Computed values

KNdAg6Sc3NbO12 in P312 | DFT-r2SCAN | formation energy -2.19 eV/atom
Sc2Mn3Al2B3 in C2/m | DFT-r2SCAN | G 72 GPa | Young's modulus 174 GPa
Sr5VSb4 in C2 | DFT-r2SCAN | D_calc 4.83 g/cc | decomposition energy (negative if stable) 64 meV/atom | cohesive energy 3.45 eV/atom
Ba2CoO4 in P21/c | r2SCAN+U | formation energy -2.26 eV/atom
MoPt3P5 in Pca21 | r2SCAN+rVV10 | volume per atom 15.5 Å3/atom
Ti6Ge in P21/m | DFT-r2SCAN | largest atom-resolved magnetic moment 0.76 μB | saturation magnetisation μ_0M_s 0.00 T | magnitude of the spin polarization at the Fermi level 0.00 %
ScSi3 in Cmcm | DFT-r2SCAN | D_calc 3.22 g/cc | decomposition energy (negative if stable) 113 meV/atom | cohesive energy 4.83 eV/atom | electronic density of states at the Fermi level N(E_F) 0.30 per eV per atom
antiperovskite MgCo3C(110) surface | DFT-r2SCAN | work function φ 4.35 eV
Fe3N in C2221 | DFT-r2SCAN | volume per atom 10.5 Å3/atom; vs lab value: Fe3N (P6322): volume 10.58 Å³/atom (diffraction)
Ca2AlAsO6 in P21/c | DFT-r2SCAN | magnetic moment per atom 0.00 μB per atom
MnFe3In3GaO12 in P63/mmc | r2SCAN+U | volume per atom 11.4 Å3/atom
CaNbO3 in Pnma | DFT-r2SCAN | magnetic moment per atom 0.00 μB per atom
NbTeF2 in Immm | r2SCAN+rVV10 | D_calc 5.28 g/cc | decomposition energy (negative if stable) 68 meV/atom | cohesive energy 4.94 eV/atom
MoMnSb2 in P3m1 | r2SCAN+rVV10 | largest atom-resolved magnetic moment 3.97 μB | magnitude of the spin polarization at the Fermi level 7 %
NbCo2Pt in I4/mmm | DFT-r2SCAN | largest atom-resolved magnetic moment 1.85 μB | saturation magnetisation μ_0M_s 0.00 T | magnitude of the spin polarization at the Fermi level 0.00 % | ferromagnetic stabilization energy relative to the lowest competing magnetic order -87 meV per magnetic atom
Na7Ni3Al10O24 in Amm2 | DFT-r2SCAN (remark: the magnetic order is undecided) | magnetic moment per atom 0.07 μB per atom